Q: What does PBEsol+U+SOC give for cerium ruthenium silicide (CeRu2Si2) in I4/mmm, tetragonal?
A: The DOS within ~0.2 eV of EF is 1.294 states/eV per atom, the maximum site-projected spin moment is 0.252 μ_B and the highest atom-resolved orbital moment mL in absolute value is 0.236 μ_B.

Q: What does vdW-DF2 give for Pd3Pb4 intermetallic in R-3m, rhombohedral?
A: The cell volume per atom is 27.5 A^3/atom.

Task: estimate the r2SCAN+D3(BJ) result for hafnium vanadium platinum selenide (HfVPt2Se8) in P2/m, monoclinic (alternating spin-up and spin-down (001) planes).
Answer: cell volume per atom 22.2 A^3/atom

Task: estimate the PBEsol+DMFT result for TaNi3 intermetallic in Pmmn, orthorhombic (uniaxially strained by +2% along [100]).
Answer: largest paramagnetic-state d-shell local moment at long times 0.070 μ_B, max. instantaneous d moment 1.036 μ_B and effective mass enhancement 1.273

Task: estimate the DFT-LDA result for P4SSc5 in I4/mmm, tetragonal.
Answer: DOS within ~0.2 eV of EF 0.211 states/eV per atom

Q: What does GFN1-xTB (tight binding) give for titanium sulfide (Ti2S) in P6_3/mmc, hexagonal?
A: The bulk modulus B0 is 84 GPa.

Task: estimate the r2SCAN+D3(BJ) result for C16H16N2O4 in P-1, triclinic.
Answer: formation enthalpy -0.26 eV per atom

Q: What does r2SCANh give for tetragonal AgGaS2?
A: The calculated lowest direct bandgap is 2.192 eV.
Experiment gives it a band gap of 2.65 eV.

Task: estimate the r2SCAN meta-GGA result for TiTaV2C4 in C2/m.
Answer: mass per unit volume 8.011 g/cm^3, average nearest-neighbor distance ⟨dNN⟩ 2.100 Å, cell parameter a 10.02 Å, unit-cell edge length b 3.032 Å, unit-cell parameter c 5.248 Å and β (conventional cell) 100.1 °

Q: What does DFT (PBEsol) give for Ni2SSe in I-4m2, tetragonal?
A: The DOS within ~0.4 eV of EF is 0.713 states/eV per atom and the total energy with respect to the P-4m2-ordered phase is 16.89 meV/atom.

Task: estimate the rVV10 result for Br2Cl2In2Pb in C2/m, monoclinic (+2.4% biaxial (001) strain at constant perpendicular cell length).
Answer: CBM effective mass 0.50 m₀

Task: estimate the PET-MAD-S 1.6 (machine-learned potential) result for MgLaAgGa2 intermetallic in I-4m2, tetragonal.
Answer: formation enthalpy -0.54 eV per atom

Task: estimate the HLE17 result for AgAlSe2SiTe2 in P1, triclinic.
Answer: CBM effective mass 0.59 m₀

Task: estimate the HSE06 hybrid DFT result for tetragonal PdS (uniaxially strained by -1.2% along [100]).
Answer: unit-cell parameter c 6.635 Å, mass per unit volume 6.716 g/cm^3, average nearest-neighbor distance ⟨dNN⟩ 2.323 Å, shortest bond length from Pd to its first coordination sphere 2.310 Å, longest Pd bond length in the first coordination shell 2.350 Å and average lateral strain 0.416 %
In experiments on unstrained PdS (PdS type, tP16, P42/m), a = 6.429, c = 6.608 Å. In experiments on unstrained PdS (tetragonal, P42/m), the density is 6.6 g/cm³ (298.15 K).

Task: estimate the r2SCANh result for Ba2MgS2Br2 in I4/mmm (+3.6% biaxial strain in the (001) plane, other dimensions held).
Answer: calculated lowest direct bandgap 3.992 eV

Q: What does r2SCAN meta-GGA give for Ta4Mo3 intermetallic in I4/mmm, tetragonal (uniaxially strained by +1% along [100])?
A: The unit-cell parameter c is 22.59 Å, the mass per unit volume is 14.17 g/cm^3, the average nearest-neighbor distance ⟨dNN⟩ is 2.777 Å, the shortest bond length from Mo to its first coordination sphere is 2.765 Å, the longest Mo bond length in the first coordination shell is 2.806 Å and the average lateral strain is -0.339 %.

Task: estimate the SevenNet-0 (machine-learned potential) result for Co5AgCu intermetallic in I4mm, tetragonal.
Answer: formation enthalpy 0.16 eV per atom

Q: What does PET-MAD-S 1.6 (machine-learned potential) give for V2AuAl intermetallic in I4/mmm, tetragonal?
A: The lowest optical-branch frequency at the BZ center (negative for an imaginary mode) is 156.8 cm-1.

Task: estimate the DFT-LDA result for La2O2PdSb2Zn in P-4m2, tetragonal.
Answer: DOS within ~0.2 eV of EF 0.286 states/eV per atom

Task: estimate the DFT-LDA result for PdHgIn4 intermetallic in P4/mmm, tetragonal (remark: without LO-TO splitting).
Answer: highest phonon wavenumber at q = 0 (without LO–TO splitting) 175 cm-1

Task: estimate the PBEsol+SOC result for thallium lithium manganese hydride (Tl2LiMnH6) in P-3m1, trigonal.
Answer: DOS within ~0.2 eV of EF 0.307 states/eV per atom, maximum site-projected spin moment 2.062 μ_B and highest atom-resolved orbital moment mL in absolute value 0.011 μ_B

Q: What does PET-OMat-S (machine-learned potential) give for CuSn4 intermetallic in P3_121, trigonal?
A: The formation enthalpy is 0.03 eV per atom.

Task: estimate the PET-OMat-S (machine-learned potential) result for Cd5Hg3S8 in P3m1 (P3m1 order with 38% unlike pairs).
Answer: formation enthalpy -0.45 eV per atom

Q: What does SCAN give for Ta5Nb intermetallic in P-3m1, trigonal (uniaxially strained by +1.5% along [0001])?
A: The DOS within ~0.2 eV of EF is 1.307 states/eV per atom.

Q: What does HSE06+D3 give for gallium bismuth sulfide (GaBiS) in C2/m, monoclinic?
A: The cell parameter a is 12.25 Å, the unit-cell edge length b is 3.882 Å, the unit-cell parameter c is 7.525 Å, the mass per unit volume is 6.186 g/cm^3, the average nearest-neighbor distance ⟨dNN⟩ is 2.470 Å and the β (conventional cell) is 111.2 °.

Task: estimate the r2SCAN meta-GGA result for Ti4NbW3Cu4 intermetallic in P-1, triclinic (under 10 GPa pressure).
Answer: DOS within ~0.4 eV of EF 0.606 states/eV per atom

Task: estimate the r2SCAN+D3(BJ) result for CO2-III in Cmce, orthorhombic (under 4 GPa pressure).
Answer: cell volume per atom 11.4 A^3/atom
When CO2 (Pa-3) at ambient pressure is measured, the volume is 14.82 Å³/atom (150 K, diffraction).

Q: What does DFT (PBEsol) give for calcium rhodium oxide (Ca2RhO4) in I4/mmm, tetragonal?
A: The magnetic moment is 0.14 Bohr magnetons per atom.

Task: estimate the r2SCAN+SOC result for HfV2In in P4/mmm (on the lattice of HfZr2In).
Answer: calculated bandgap 0.00 eV

Task: estimate the DFT (PBEsol) result for hafnium germanide (Hf2Ge) in I4/mcm, tetragonal (biaxial ε∥ = -0.8%, (110) plane).
Answer: cell volume per atom 18.6 A^3/atom

Task: estimate the r2SCAN meta-GGA result for BInNP in C2/m, monoclinic (remark: doubtful: it includes the strain energy of another functional's geometry).
Answer: formation enthalpy -0.22 eV per atom

Task: estimate the DFT-LDA result for zinc oxide (ZnO2) in Pa-3, cubic (uniaxially strained by +2% along [110]).
Answer: calculated lowest direct bandgap 2.312 eV